Simulation summary

crystal  space group  case  theory  remark  result  expt.
Hf2GeSiO8  Cmm2  +1.8% shear strain between [001] and [100]  DFT (PBEsol)  -  reciprocal of the direction-averaged inverse hole effective mass 2.029 m0; strain-induced change in total energy 1.233 meV per atom; σ<sub>shear</sub> 2.108 GPa  -
NbP<sub>2</sub>Ta  Fmm2  -  DFT (PBE)  -  V/N 16.0 Å3/atom  -
Hf2TiN3  P-3m1  +3% biaxial strain in the (0001) plane  DFT (PBE)  -  electronic density of states near the Fermi level (within about 0.2 eV) 0.363 states/eV per atom; strain-induced change in total energy 27.54 meV per atom; avg. in-plane stress (+ = tension) 13.35 GPa  -
CuAu-ordered GaInSb<sub>2</sub>  P-4m2  biaxially strained by -2% in the (001) plane  DFT (PBEsol)  -  strain-induced change in total energy 5.823 meV per atom; avg. in-plane stress (+ = tension) -1.483 GPa  -
Ge<sub>3</sub>Si<sub>6</sub>Sn<sub>7</sub>  Pm  -  PET-MAD-S 1.6 (machine-learned potential)  without LO-TO splitting  highest-frequency Γ mode without LO–TO splitting 443 cm^-1  -
Pb<sub>2</sub>SSe  R-3m  -  r2SCAN meta-GGA  -  V/N 27.8 Å3/atom  -
lithium formate monohydrate (LiCH<sub>3</sub>O<sub>3</sub>)  -  -  HSE06@PBE  -  calculated bandgap energy 7.25 eV  -
NiPtRu<sub>2</sub>  P3m1  biaxially strained by -1.5% in the (0001) plane  r2SCAN meta-GGA  -  strain along the (0001) plane normal 1.263 %  -
GaIn<sub>2</sub>Sb<sub>3</sub>  Cc  biaxially strained by -1% in the (010) plane  r2SCAN meta-GGA  -  strain-induced change in total energy 2.063 meV per atom; avg. in-plane stress (+ = tension) -0.969 GPa  -
Br<sub>2</sub>CuLi  P-4m2  +1.5% equibiaxial strain in (001), other strain components zero  PBE+D3(BJ)  -  lowest optical-branch frequency at the BZ center (negative for an imaginary mode) 71.63 cm^-1; average high-frequency dielectric constant 3.996; polarization-averaged long-wavelength refractive index 1.999  -
Ni  Fm-3m  -  DFT-LDA  -  elastic constant C<sub>12</sub> 207.7 GPa; elastic constant C<sub>44</sub> 159.2 GPa; maximum local spin moment 0.633 μB; Voigt-Reuss-Hill Poisson ratio ν<sub>VRH</sub> 0.304; longitudinal sound velocity v<sub>l</sub> (polycrystalline) 6.478 km s⁻¹; S-wave velocity of the polycrystalline material 3.437 km s⁻¹  C12 = 154.9 GPa (single crystal, 300 K), C44 = 124.2 GPa (fcc), ordered moment = 0.6 μB (for Ni, reduced to saturation at 0 K), Poisson's ratio = 0.32 (fcc, polycrystal), longitudinal speed of sound = 5.79 km/s, transverse speed of sound = 2990 m/s (polycrystal, unmagnetized)
BaNbO<sub>6</sub>SrTi  P4mm  biaxially strained by -2.4% in the (001) plane  DFT (PBEsol)  -  calculated bandgap energy 0.00 eV  -
Si<sub>8</sub>TaTiZr<sub>2</sub>  P2  -  MACE-MPA-0 (machine-learned potential)  without LO-TO splitting  highest-frequency Γ mode without LO–TO splitting 344 cm^-1  -
AlTaO<sub>4</sub> (aluminum orthotantalate)  I-4m2  -  SevenNet-l3i5 (machine-learned potential)  -  V/N 11.8 Å3/atom  AlTaO4 (C2/m): volume = 11.73 Å³/atom (diffraction)
AlCu<sub>2</sub>GaO<sub>4</sub>  P-3m1  biaxially strained by +1.2% in the (10-10) plane  DFT (PBEsol)  -  unit-cell edge length c 11.48 Å; density ρ 5.655 g/cm³; average nearest-neighbor distance 1.886 Å; distance from gallium to the closest atom in its first coordination shell 1.971 Å; maximum first-shell bond length around gallium 1.988 Å; strain along the (10-10) plane normal -0.806 %  -
GaIn<sub>3</sub>SSe<sub>3</sub>  -  nanosheet, under an in-plane biaxial strain of -2.4%  DFT (PBE)  -  reciprocal of the direction-averaged inverse hole effective mass 0.282 m0  -